First-principles data

PBE0@PBE gives the (010) facet of ordered Al0.75Ga0.25P (space group Cm) (5.8-Å-thick slab) a calculated smallest valence-to-conduction band gap at the same k-point of 2.651 eV.

HSE06@PBE predicts that the (010) facet of BaSeS (space group Cc) (9.9-Å-thick slab) has a calculated smallest valence-to-conduction band gap at the same k-point of 2.250 eV.

Measurements on bulk TiO2 (anatase, I41/amd) find a smallest direct gap of 3.5 eV. HSE03 predicts that the (100) facet of TiO2-B (11.7-Å-thick slab) has a calculated smallest valence-to-conduction band gap at the same k-point of 4.288 eV.

GGA-PBEsol gives the (110) facet of ordered Sc0.6In0.4N (space group I4/mmm) (6.8-Å-thick slab) a calculated smallest valence-to-conduction band gap at the same k-point of 0.869 eV.

In experiments on bulk PbF2 (Fm-3m), the band gap is 5.84 eV (298 K, reflectance). r²SCAN predicts that the (010) facet of cotunnite-type PbF2 (9.6-Å-thick slab) has a calculated smallest valence-to-conduction band gap at the same k-point of 4.776 eV.

When bulk AlAs (zincblende, F-43m) is measured, the smallest direct gap is 3.14 eV (300 K, transmission). GGA-PBEsol predicts that the (10-10) surface of wurtzite AlAs (space group P63mc) (6.9 Å film) has a calculated smallest valence-to-conduction band gap at the same k-point of 1.656 eV.

HSE predicts that the (010) facet of ordered Mg0.75Zn0.25O (space group C2/m) (4.5-Å-thick slab) has a calculated smallest valence-to-conduction band gap at the same k-point of 2.073 eV.

optB88-vdW predicts that a sheet of In3GaSe4 (space group Pm) (1 layer) has a calculated smallest valence-to-conduction band gap at the same k-point of 1.483 eV.

Experiment gives bulk ZnSe0.5Te0.5 (alloy, F-43m) a band gap of 2.12 eV. GGA-PBEsol gives the (11-20) facet of ordered ZnSe0.5Te0.5 (space group R3m) (6.2-Å-thick slab) a calculated smallest valence-to-conduction band gap at the same k-point of 1.772 eV.

In the lab, bulk GaSb (zincblende, F-43m) shows a band gap of 0.67 eV (300 K). GGA-PBEsol predicts that the (110) surface of zinc-blende GaSb (space group F-43m) (4.3 Å film) has a calculated smallest valence-to-conduction band gap at the same k-point of 1.239 eV.

PBE0@PBE gives ordered Sn0.5Ge0.5O2 (space group P21/c) a calculated smallest valence-to-conduction band gap at the same k-point of 2.696 eV.

HSE06@PBE gives the (11-20) facet of Li2TaNbO6 (space group R-3) (10.3-Å-thick slab) a calculated smallest valence-to-conduction band gap at the same k-point of 5.060 eV.

HSE06@PBE gives zinc-blende SiGe (space group F-43m) a calculated smallest valence-to-conduction band gap at the same k-point of 2.491 eV.

GGA-PBE gives the (11-20) facet of ordered AlP0.5As0.5 (space group P3m1) (5.9-Å-thick slab) a calculated smallest valence-to-conduction band gap at the same k-point of 1.403 eV.

r²SCAN+D3(BJ) gives a 2D slab of ordered In0.5Ga0.5Se (space group P3m1) (number of layers: 3) a calculated smallest valence-to-conduction band gap at the same k-point of 1.238 eV.

Experiment gives bulk AgInSe2 (chalcopyrite, I-42d) a band gap of 1.2 eV (298 K). HSE gives the (110) facet of chalcopyrite AgInSe2 (space group I-42d) (4.4-Å-thick slab) a calculated smallest valence-to-conduction band gap at the same k-point of 2.789 eV.

r²SCAN+rVV10 gives InAl4P3As2 (space group R3m) a calculated smallest valence-to-conduction band gap at the same k-point of 2.180 eV.

In the lab, MgGeN2 (Pna21) shows a band gap of 4.28 eV (film, optical transmittance). GGA-PBEsol gives the (010) facet of orthorhombic MgGeN2 (space group Pna21) (9.9-Å-thick slab) a calculated smallest valence-to-conduction band gap at the same k-point of 2.176 eV.

In the lab, bulk InGaS3 (P61) shows a band gap of 2.73 eV (imaging spectroscopic ellipsometry). GGA-PBE gives the (10-10) facet of InGaS3 (space group R32) (5.6-Å-thick slab) a calculated smallest valence-to-conduction band gap at the same k-point of 1.944 eV.

HSE06@PBE gives Li2ZrMoO6 (space group R-3) a calculated smallest valence-to-conduction band gap at the same k-point of 4.257 eV.

Experimentally, bulk MoSe2 (P63/mmc) has a smallest direct gap of 1.54 eV (spectroscopic ellipsometry). LDA gives a 2D slab of 3R-MoSe2 (number of layers: 3) a calculated smallest valence-to-conduction band gap at the same k-point of 1.412 eV.

As measured, bulk HfO2 (monoclinic, P21/c) has a smallest direct gap of 5.61 eV (powder, 300 K, diffuse reflectance). optB88-vdW gives the (010) facet of m-HfO2 (10.3-Å-thick slab) a calculated smallest valence-to-conduction band gap at the same k-point of 2.049 eV.

Experiment gives SnSe2 (CdI2 type, P-3m1) a smallest direct gap of 1.62 eV (single crystal, 300 K, forbidden direct transitions, optical absorption edge). HSE06@PBE gives SnSe2 (space group I-42d) a calculated smallest valence-to-conduction band gap at the same k-point of 2.078 eV.

In experiments on GeBiSbTe4 (trigonal, R-3m), the band gap is 0.2 eV. optB88-vdW predicts that GeBiSbTe4 (space group R3m) has a calculated smallest valence-to-conduction band gap at the same k-point of 0.322 eV.

LDA gives Li2Zn2PAs (space group R3m) a calculated smallest valence-to-conduction band gap at the same k-point of 0.869 eV.

Measurements on bulk SiO2 (P42/mnm) find an optical gap of 8.75 eV (single crystal, 290 K, optical absorption threshold). HSE06@PBE gives the (110) facet of orthorhombic tridymite (SiO2) (space group C2221) (4.4-Å-thick slab) a calculated smallest valence-to-conduction band gap at the same k-point of 7.401 eV.

PBE0@PBE gives cubic Na3SbSe4 (space group I-43m) a calculated smallest valence-to-conduction band gap at the same k-point of 2.524 eV.

LDA gives the (11-20) facet of Ga5N2P2As (space group R3m) (5.4-Å-thick slab) a calculated smallest valence-to-conduction band gap at the same k-point of 0.750 eV.

Measurements on bulk GaP (F-43m) find a smallest direct gap of 2.88 eV (0 K, optical absorption). PBE0@PBE predicts that the (110) facet of cubic GaP (5.8-Å-thick slab) has a calculated smallest valence-to-conduction band gap at the same k-point of 2.291 eV.

PBE0@PBE predicts that the (11-20) facet of Tl3Cl2I (space group P-6m2) (4.6-Å-thick slab) has a calculated smallest valence-to-conduction band gap at the same k-point of 4.494 eV.

HSE predicts that the (100) facet of Hg2ZnTeS2 (space group Imm2) (6.4-Å-thick slab) has a calculated smallest valence-to-conduction band gap at the same k-point of 2.073 eV.

PBE+D3(BJ) predicts that the (110) facet of NaLiSiH6 (space group F-43m) (10.0-Å-thick slab) has a calculated smallest valence-to-conduction band gap at the same k-point of 1.871 eV.